formula, symmetry, system, functional, result
CoSn, P63/mmc, -, r²SCAN, incompressibility 116 GPa
tetragonal Fe2NiP, #82, -, r²SCAN, E_form of the lowest-energy stoichiometric antisite pair -0.16 eV
hexagonal NaPd3B, #191, (0001) surface plane, r²SCAN, workfunction 3.55 eV
cubic LuRh7, #225, -, r²SCAN, magnetization M 0.00 Bohr magnetons per atom
orthorhombic MgZnTeSe, #24, -, r²SCAN+rVV10, magnetization M 0.00 Bohr magnetons per atom
orthorhombic Nb5InC2, #71, (010) surface plane, r²SCAN, surface energy 2.13 J/m^2
hexagonal Zr2TiN, #194, (10-10) surface plane, r²SCAN, surface energy 1.79 J/m^2
orthorhombic Sr5W3O14, #41, Ga_{Sr} defect, the study of a defect in HSE06 (with r²SCAN's lattice and size correction), HSE06 donor charge transition level below the conduction band minimum 0.77 eV; deepest defect level from the nearest band edge (HSE06) 0.77 eV
In2TeS4, I4/m, -, r²SCAN+rVV10, magnetization M 0.00 Bohr magnetons per atom
tetragonal Cu3InTe4, #121, -, r²SCAN, shear modulus μ 14 GPa; tensile modulus 38 GPa
tetragonal Pr2CuAg, #123, (110) surface plane, r²SCAN, workfunction 2.95 eV
Co3Al3Si4, Im-3m, "(321) surface, no spin", r²SCAN, surface energy 1.78 J/m^2
cubic PtIn6Ga2O8, #225, (110) surface plane, r²SCAN, surface energy 0.90 J/m^2
monoclinic Li5TaO5, #12, Mo_{Ta} defect, "the study of a defect (r²SCAN, along one configuration coordinate)", defect emission linewidth (FWHM) at T = 300 K 0.74 eV; HR factor of the defect 11.6
trigonal BaSr2MgSi2O8, #164, -, "a hybrid's calculation of manganese's light (HSE06 ΔSCF on r²SCAN+U's structure, scaled to measurement)", luminescence energy of divalent manganese 1.933 eV
orthorhombic Hf7Sn8GeO32, #69, -, r²SCANh, heat of formation -2.69 eV/atom